DFT results

Formula; Space group; System; Functional; Remark; Result; measured
tetragonal Ti₂Pt; I4/mmm, #139; -; PBEsol; -; formation enthalpy -0.72 eV per atom; -
rhombohedral LiInSeTe; R3m, #160; -; PBEsol; without LO-TO splitting; top zone-centre optical mode 349 1/cm; -
cubic IrAuIn₂; Fm-3m, #225; -; M06-SX; -; "average DOS within approximately ±0.2 eV of the Fermi level 0.281 states/eV per atom; ⟨vF⟩ 12.21 10⁵ m/s"; -
cubic Pt₄InSn₇; P-43m, #215; -; PET-OMAD-S (machine-learned potential); -; "G_VRH 16.58 GPa; VRH Young's modulus 47.01 GPa; largest normal-mode wavenumber at the simulation cell's Brillouin-zone center 165.6 1/cm; enthalpy of mixing ΔH_mix from the Fm-3m end members PtSn₂ and PtIn₂ -8.188 meV/atom; Voigt-Reuss-Hill Poisson ratio ν_VRH 0.418; polycrystalline longitudinal elastic wave velocity vl 3.300 km/s"; -
Au5Ag; P-6m2; -; PET-OMAD-S (machine-learned potential); -; formation enthalpy -0.01 eV per atom; -
tetragonal ordered Sn₀.₁Ge₀.₃Si₀.₆; I-4m2, #119; -; LDA; -; "elastic constant C33 141.8 GPa; elastic constant C44 69.10 GPa; Voigt-Reuss-Hill Poisson ratio ν_VRH 0.217; theoretical Vickers hardness (Hv, empirical model) 8.756 GPa; polycrystalline longitudinal elastic wave velocity vl 6.395 km/s; polycrystalline transverse sound velocity 3.842 km/s"; -
rhombohedral LaHBrI; R3m, #160; under 0.5 GPa; r2SCAN0; -; calculated direct band gap 5.462 eV; -
orthorhombic ordered Mg₀.₇₅Cd₀.₂₅O; Cmmm, #65; under 15 GPa; r2SCAN; -; "frequency of the lowest Γ-point optical mode (negative values denote imaginary frequencies) 172.2 1/cm; mean κ_lat (T = 300 K) 17.36 W/(m·K); lattice thermal conductivity (κxx + κyy + κzz)/3 at 300 K with one isotope per element 18.30 W/(m·K)"; -
TiMo3Si2C6; P3m1; -1.5% uniaxial strain along [0001]; MACE-MPA-0 (machine-learned potential); -; frequency of the lowest Γ-point optical mode (negative values denote imaginary frequencies) -127.4 1/cm; -
rhombohedral BaCdO₂; R-3m, #166; -; SevenNet-l3i5 (machine-learned potential); -; volume per atom 17.3 Å³/atom; BaCdO2 (Pnma): volume 16.86 Å³/atom (diffraction)
tetragonal In₂BP₃; I-4m2, #119; -; RPA@r2SCAN; -; formation enthalpy -0.03 eV per atom; -
hexagonal HfTaCSb; P6₃mc, #186; -; AM05; -; average DOS within approximately ±0.2 eV of the Fermi level 0.320 states/eV per atom; -
cubic AuCuZnAl; F-43m, #216; -; HSE06; -; "elastic constant C44 77.10 GPa; Voigt-Reuss-Hill Poisson ratio ν_VRH 0.387"; -
rhombohedral YNiMnZn; R3m, #160; -; r2SCAN; -; frequency of the lowest Γ-point optical mode (negative values denote imaginary frequencies) 96.51 1/cm; -
rhombohedral Ta₄W; R-3m, #166; -3% uniaxial strain parallel to [11-20]; r2SCAN; -; "average DOS within approximately ±0.2 eV of the Fermi level 1.009 states/eV per atom; uniaxial stress σ (positive in tension) -5.574 GPa"; -
HfTaC2; P4/mmm; -; PBEsol; -; formation enthalpy -0.87 eV per atom; -